Calculations on Ba2MnTeO6 (space group Fm-3m) ((001) in-plane biaxial strain of +1.5%, no out-of-plane cell relaxation) with HSE06 (remark: not the ground state) yield a magnetic moment of 0.50 μB per atom. With HSE12s, we obtain for Na3EuBi2S6 (space group C2/m) a magnetic moment of 0.50 μB per atom. Calculations on delafossite CuFeO2 (space group R-3m) with PBEsol (remark: doubtful: it relaxed to a cell whose proportions differ from the given one's by over 8%) yield a magnetic moment of 0.25 μB per atom. Measurements on it find a saturation moment per atom of 1.25 μB (delafossite, rhombohedral, powder, in a saturating field, 8 K, pulsed-field magnetization). With WC, we obtain for MoVFeAl (space group P4mm) a magnetic moment of 0.59 μB per atom. Calculations on Ti3Mg5 (space group Pmmm) with SCAN yield a magnetic moment of 0.52 μB per atom. Calculations on Ni5Al (space group Cmmm) with r²SCAN yield a magnetic moment of 0.37 μB per atom. With PBEsol, we obtain for Cd2VO4 (space group C2/m) a magnetic moment of 0.14 μB per atom. Calculations on MnFe2In3 (space group Cmmm) with HSE06 yield a magnetic moment of 0.00 μB per atom. Calculations on CrIrAu2 (space group P4/mmm) with PBEsol yield a magnetic moment of 0.80 μB per atom. Calculations on L21 MnPd2In (biaxially strained by -1.5% in the (001) plane) with r²SCAN yield a magnetic moment of 1.11 μB per atom. With N12, we obtain for EuCoGe3 (space group I4mm) a magnetic moment of 1.34 μB per atom. Calculations on CoNi2Ag (space group R-3m) with r2SCAN+rVV10 yield a magnetic moment of 0.82 μB per atom. Calculations on MnAl2S2Se2 (space group P1) with HSE06 yield a magnetic moment of 0.71 μB per atom. Calculations on Na2MoBr6 (space group R-3) (-3% uniaxial strain along [11-20]) with LDA yield a magnetic moment of 0.22 μB per atom. Calculations on VNi5 (space group P4/mmm) with r²SCAN yield a magnetic moment of 0.49 μB per atom. Calculations on HfRuCoAl (space group F-43m) (on the lattice of HfRuIrAl) with HLE17 yield a magnetic moment of 0.02 μB per atom.